DFT results

We ran OFR2 on Ta3Sn (Pm-3n) (+2% uniaxial strain along [111]) and found that its theoretical energy band gap is 0.00 eV. As measured, unstrained Ta3Sn (A15, Pm-3n) has a band gap of 0 eV (a metal, no gap). We ran HSE06 hybrid DFT on Si3Ge5 (R3m) (+3% biaxial strain in the (0001) plane) and found that its theoretical energy band gap is 0.59 eV. When ZnGa2Po4 (Aem2) is calculated with HSE06 hybrid DFT, the theoretical energy band gap is 0.63 eV. When Al2CdGeO5 (P3m1) is calculated with revM11, the theoretical energy band gap is 7.34 eV. When C6H8Al2O4 (P-1) (-1% [001] uniaxial strain) is calculated with evGW@r2SCAN, the theoretical energy band gap is 5.57 eV. We ran optB86b-vdW on yttrium monoaluminate perovskite ((100) in-plane biaxial strain of +1%) and found that its theoretical energy band gap is 5.54 eV. We ran HSEsol on Al2Ba3GaIr3Sr3 (Cm) (+0.8% [010] uniaxial strain) and found that its theoretical energy band gap is 0.00 eV. We ran evGW0@r2SCAN on lithium tetrachlorogallate (LiGaCl4) (I-4) and found that its theoretical energy band gap is 8.46 eV. When AuAgS4 (P2/c) (+3% biaxial strain in the (001) plane) is calculated with HSE06 hybrid DFT, the theoretical energy band gap is 1.25 eV. We ran HSEsol on NbPtTa (Fmmm) and found that its theoretical energy band gap is 0.00 eV. When AsCu3Te4 (I-42m) (shear strain of +3% between the [110] and [001] directions) is calculated with DFT (PBEsol), the theoretical energy band gap is 0.00 eV. We ran DFT-LDA on ScZr5 (Cm) (at p = 2 GPa) and found that its theoretical energy band gap is 0.00 eV. When columbium carbide (NbC) (P-6m2) is calculated with HSE06 hybrid DFT, the theoretical energy band gap is 0.00 eV. As measured, NbC (Fm-3m) has a band gap of 0 eV (a metal, no gap). When Hg3SSe5Zn3 (P3m1) is calculated with HSE06 hybrid DFT, the theoretical energy band gap is 0.53 eV. We ran SG4 on BaPd2Sb2 (I4/mmm) and found that its theoretical energy band gap is 0.00 eV. We ran DFT-LDA on GaIr2Ti (Fm-3m) and found that its theoretical energy band gap is 0.00 eV. When MnNi8Cu2 (C2/m) is calculated with HSE06 hybrid DFT, the theoretical energy band gap is 0.00 eV. We ran r2SCAN meta-GGA on ordered Ga0.2Al0.8P0.8Sb0.2 (R3m) and found that its theoretical energy band gap is 0.31 eV. When AsCd2N3 (Cmc2_1) is calculated with DD-r2SCANH, the theoretical energy band gap is 1.66 eV. When CSe2 (P42/mnm) (at 0.5 GPa) is calculated with TASK, the theoretical energy band gap is 2.78 eV. When C14H9I (Pnma) (at p = 6 GPa) is calculated with vdW-DF2, the theoretical energy band gap is 1.94 eV. When CsCuAs (C2/m) (-1% biaxial strain in the (100) plane) is calculated with HSE12s, the theoretical energy band gap is 0.00 eV. We ran optB88-vdW on GaNNb3 (Cmcm) ((001) in-plane biaxial strain of -0.8%) and found that its theoretical energy band gap is 0.00 eV. We ran GW (G0W0 from r2SCAN) on trirutile LiNbO6W and found that its theoretical energy band gap is 3.94 eV. We ran HSE06 hybrid DFT on CdF6Mo (R-3) (remark: doubtful: it relaxed to a cell whose proportions differ from the given one's by over 8%) and found that its theoretical energy band gap is 2.32 eV. When AlAs3Ga4N2 (R3m) (at p = 10 GPa) is calculated with HSE06 hybrid DFT, the theoretical energy band gap is 0.00 eV. We ran HISS on NbNiSi3 (Cmmm) (ε = +1.6% along [001], all other strain components zero) and found that its theoretical energy band gap is 0.00 eV. When CdPb4Se5 (I4/mmm) ((110) in-plane biaxial strain of +1%) is calculated with HSE06 hybrid DFT, the theoretical energy band gap is 0.88 eV. When CdCoO2 (P4/nmm) is calculated with DFT-LDA (remark: not the ground state), the theoretical energy band gap is 0.00 eV. When Ag3Sc3Te8V (R-3m) is calculated with HISS, the theoretical energy band gap is 0.00 eV. We ran DFT (PBEsol) on GeHf4In (Cmmm) and found that its theoretical energy band gap is 0.00 eV. When HgPb3Se2Te2 (Cmmm) is calculated with revTPSS, the theoretical energy band gap is 0.00 eV.